DFT results

When La3S4 (I-43d) is measured, a = 8.73 Å (diffraction). revTPSS predicts that La3S4 [I-43d] has a lattice constant a of 8.706 Å.
Experimentally, ZnS (F-43m) has a band gap of 3.85 eV (zincblende, 19 K, measured value quoted from literature). optB88-vdW predicts that zincblende zinc sulfide has a theoretical band gap of 1.96 eV.
As measured, ZrSiS (P4/nmm) has a = 3.546, c = 8.055 Å (tetragonal layered). PBE+D3 predicts that zirconium silicon sulfide (ZrSiS) [#129] has a lattice constant a of 3.514 Å and a unit cell dimension c of 8.039 Å.
In the lab, MnF2 (P42/mnm) shows a shear modulus of 29.99 GPa (rutile, 293 K, Hill average of single-crystal constants, pulse ultrasonic), a Poisson's ratio of 0.341 (rutile, 300 K, Hill average of single-crystal constants, pulse ultrasonic), a C11 of 101.9 GPa (295 K, average of earlier room-temperature measurements), a C12 of 79.7 GPa (295 K, average of earlier room-temperature measurements) and a C13 of 70.9 GPa (295 K, average of earlier room-temperature measurements). LDA gives rutile MnF2 [P42/mnm] a G (polycrystalline average) of 27.3 GPa, a polycrystalline elastic modulus E of 75.6 GPa, an aggregate Poisson's ratio of 0.384, an elastic tensor component C11 of 119 GPa, an elastic tensor component C12 of 103 GPa and an elastic tensor component C13 of 90.7 GPa.
HSE06 predicts that beta-tungsten oxide (W10O29) has a magnetic moment per atom of 0.00 μB/atom.
Experiment gives HoVO4 (I41/amd) a = 7.123, c = 6.289 Å (zircon, powder XRD). optB86b-vdW gives zircon-type holmium orthovanadate a lattice constant a of 7.107 Å and a unit cell dimension c of 6.262 Å.
Experiment gives TaC (Fm-3m) a C44 of 153 GPa (B1, single crystal, ultrasonics). optB88-vdW predicts that rocksalt tantalum carbide has an elastic tensor component C33 of 724 GPa, an elastic tensor component C44 of 175 GPa and an elastic tensor component C66 of 175 GPa.
In experiments on YSb (Fm-3m), the volume is 29.28 Å³/atom (diffraction). B3LYP predicts that rocksalt yttrium antimonide [#225] has a V/N of 30.9 Å³/atom.
SCAN predicts that CuF [F-43m] has a V/N of 13.6 Å³/atom.
When Y2SiO5 (C2/c) is measured, the refractive index is 1.8 (monoclinic C, single crystal). r2SCANh gives X2-yttrium orthosilicate [#15] (remark: of the electrons alone, at long wavelengths) an optical refractive index of 1.79 and a birefringence of 0.0243.
Experimentally, CaAl4O7 (C2/c) has a = 12.894, b = 8.89, c = 5.449 Å (powder, X-ray diffraction, on the paper's own axes). HSEsol predicts that calcium dialuminate (CaAl4O7) [#15] has a lattice constant a of 12.800 Å, a unit-cell edge length b of 8.844 Å, a unit cell dimension c of 5.409 Å and an angle β between lattice vectors a and c of 106.92 degrees.
In experiments on CaMoO4 (I41/a), the band gap is 3.79 eV (tetragonal scheelite, powder, UV-vis diffuse reflectance). LDA gives scheelite-type calcium molybdate a theoretical band gap of 3.35 eV.
When MnRu2Ge (Fm-3m) is measured, the ordered moment is 3.8 μB (for Mn, neutron diffraction). vdW-DF3-opt2 predicts that MnRu2Ge [#225] has a spin magnetic moment of Mn of 2.97 μB.
Measurements on Mn2BiO5 (Pbam) find a bulk modulus of 138 GPa (synchrotron powder XRD in diamond anvil cell). MS2 predicts that mullite-type Mn2BiO5 has a bulk modulus B of 155 GPa.
In experiments on Ba2B6O13H4 (P21), the volume is 9.86 Å³/atom (296 K, diffraction). r2SCAN predicts that Ba2B6O13H4 [#4] has a V/N of 9.9 Å³/atom.
r2SCAN, corrected for spin-orbit coupling predicts that BaSnS2 [P21/c] has an E_f of -1.50 eV per atom.